First-principles data

RuRhCo2 (space group C2/m), -1% biaxial strain in the (100) plane by DFT (PBE) → unit cell dimension a 8.544 Å, b 2.597 Å, c-axis lattice parameter 4.515 Å, calculated density 10.83 g/cm3, average nearest-neighbor distance 2.571 Å, minimum distance from Rh to its nearest neighbors 2.587 Å
η-Hf₃N₂ (space group R3̄m), ε_biax = +1% in the (0001) plane by r2SCAN meta-GGA → unit cell dimension a 3.240 Å, c-axis lattice parameter 23.17 Å, calculated density 13.32 g/cm3, average nearest-neighbor distance 2.277 Å, minimum distance from N to its nearest neighbors 2.258 Å, maximum distance from N to its first-shell neighbors 2.306 Å [measured: unstrained Hf3N2 (ε, R-3m): a = 3.206, c = 23.26 Å (X-ray powder diffraction)]
2H-SnS₂, at 3 GPa by PBE+D3(BJ) → unit cell dimension a 3.632 Å, c-axis lattice parameter 5.480 Å, calculated density 4.850 g/cm3, average nearest-neighbor distance 2.564 Å, minimum distance from Sn to its nearest neighbors 2.564 Å, maximum distance from Sn to its first-shell neighbors 2.564 Å [measured: SnS2 (hP3, P-3m1) at ambient pressure: a = 3.64 Å; SnS2 (hexagonal, P-3m1) at ambient pressure: density = 4.5 g/cm³]
6H-CdI₂ (space group P3̄m1), ε_biax = -3% in the (0001) plane by PBE+D3(BJ) → unit cell dimension a 4.114 Å, c-axis lattice parameter 20.97 Å, calculated density 5.937 g/cm3, average nearest-neighbor distance 2.972 Å, minimum distance from Cd to its nearest neighbors 2.972 Å, maximum distance from Cd to its first-shell neighbors 2.972 Å [measured: unstrained CdI2 (P-3m1 polytype with c = 20.52 A): a = 4.24, c = 20.52 Å; unstrained CdI2 (α): density = 5.67 g/cm³]
Mg₄CdZnO₆ (space group P3̄m1), -1% axial strain in the [112̄0] direction by DFT (PBEsol) → unit cell dimension a 3.038 Å, c-axis lattice parameter 15.05 Å, calculated density 5.154 g/cm3, average nearest-neighbor distance 2.123 Å, minimum distance from O to its nearest neighbors 2.090 Å, maximum distance from O to its first-shell neighbors 2.327 Å
rhombohedral BaTiO₃, ε_biax = +1% in the (0001) plane by DFT (PBE) → unit cell dimension a 5.806 Å, c-axis lattice parameter 7.081 Å, calculated density 5.620 g/cm3, average nearest-neighbor distance 2.056 Å, minimum distance from O to its nearest neighbors 1.869 Å, maximum distance from O to its first-shell neighbors 1.869 Å [measured: unstrained BaTiO3 (R3m): a = 5.657, c = 6.957 Å (diffraction); unstrained BaTiO3 (perovskite, P4mm): density = 6.02 g/cm³]
CuSn₃O₄ (space group P4mm) by rev-vdW-DF2 → unit cell dimension a 3.845 Å, c-axis lattice parameter 9.064 Å, calculated density 5.995 g/cm3, average nearest-neighbor distance 2.136 Å, minimum distance from Cu to its nearest neighbors 1.955 Å, maximum distance from Cu to its first-shell neighbors 1.955 Å
Mn₂FeCo (space group P4/mmm), +2% axial strain in the [001] direction by DFT (PBEsol) → unit cell dimension a 2.766 Å, c-axis lattice parameter 5.705 Å, calculated density 8.549 g/cm3, average nearest-neighbor distance 2.415 Å, minimum distance from Fe to its nearest neighbors 2.410 Å, maximum distance from Fe to its first-shell neighbors 2.410 Å